Computed values

compound, space group, case, method, remark, result, experiment
Ti₃Rh₂Pt₂, C2/m, "Pt-site Fe, 1 in 8", BEEF-vdW, -, density of states within about 0.4 eV of the Fermi level 0.824 states/eV per atom, -
Ag₂ZnGeTe₄, I4̄2m, "Te-site Bi, 1 in 16", DFT (PBEsol), -, density of states within about 0.4 eV of the Fermi level 0.267 states/eV per atom, -
YFeIrSi2, I-4m2, "Al substituting for Fe, 1 in 5", DFT (LDA), -, density of states within about 0.4 eV of the Fermi level 0.528 states/eV per atom, -
Ba₂LaPd₄Sn₃, C222, -, hybrid DFT (HSE06), -, density of states within about 0.4 eV of the Fermi level 0.479 states/eV per atom, -
TaNbMo2, P4/mmm, "W substituting for Ta, 1 in 8", TM, -, density of states within about 0.4 eV of the Fermi level 0.676 states/eV per atom, -
Sn4AsSeS2, P2/m, "neutral S-on-As antisite, 32-atom cell", r2SCAN+rVV10, -, density of states within about 0.4 eV of the Fermi level 0.282 states/eV per atom, -
Ti₂VMo₅, I4/mmm, "vanadium-site Ta, 1 in 4", vdW-DF2, -, density of states within about 0.4 eV of the Fermi level 1.016 states/eV per atom, -
GeCu₂O₄, Fddd, -, DFT (PBEsol), not the ground state, density of states within about 0.4 eV of the Fermi level 0.318 states/eV per atom; spin polarisation near the Fermi level -1.29 %; largest spin moment on one atom 0.492 μB, "GeCu2O4 (I41/amd): ordered moment = 0.89 μB (for Cu, roughly, at 2 K, by neutron diffraction, on a powder)"
Co3AgCu3, I4mm, -, r2SCAN+rVV10, -, density of states within about 0.4 eV of the Fermi level 0.523 states/eV per atom; spin polarisation near the Fermi level -50.50 %; largest spin moment on one atom 1.952 μB, -
LaPdNiSb2, P4/nmm, "neutral Sb-on-Pd antisite, 30-atom cell", r2SCAN+rVV10, -, density of states within about 0.4 eV of the Fermi level 0.403 states/eV per atom, -
Nb₂Cr₃Si, P6₃/mmc, "Nb-site Ta, 8.33% Ta", BEEF-vdW, -, density of states within about 0.4 eV of the Fermi level 0.631 states/eV per atom, -
Y₂ScGa₉, P4/mmm, "Y-site Lu, 1 in 4", DFT (r2SCAN), -, density of states within about 0.4 eV of the Fermi level 0.356 states/eV per atom, -